First-principles data

Formula  Space group  Theory  Result  lab value
BaRhGa₂  Pmmn  r²SCAN  reflectance (450 nm) 54 %; reflectance (550 nm) 48 %; reflectance (633 nm) 53 %; reflectance (650 nm) 53 %  -
CeP5O14  P1  r²SCAN+U  energy above hull 7 meV/atom; density 3.13 g/cm³  CeP5O14 (P21/c): density 3.5 g/cm³
PdPt₂Se₄  Fd3̄m  r²SCAN  nearest neighbours (Pd–Se) 2.49 Å; nearest neighbours (Pt–Se) 2.53 Å  -
Ba₇I₂Cl₁₂  P6̄  r²SCAN+rVV10  nearest neighbours (Ba–Cl) 3.02 Å; nearest neighbours (Ba–I) 3.81 Å  -
TiMn2  P63/mmc  r²SCAN  volume 14.2 Å³ per atom  volume 13.27 Å³/atom (diffraction)
Mn₅Ru₆Si  Immm  r²SCAN  magnetic moment 0.00 μB per atom  -
Na₂PbUS₄  P2/m  HSE  calculated least direct gap 2.40 eV  -
Cs₃PaNp₂Te₆  C2/m  r²SCAN+rVV10  magnetic moment 0.83 μB per atom  -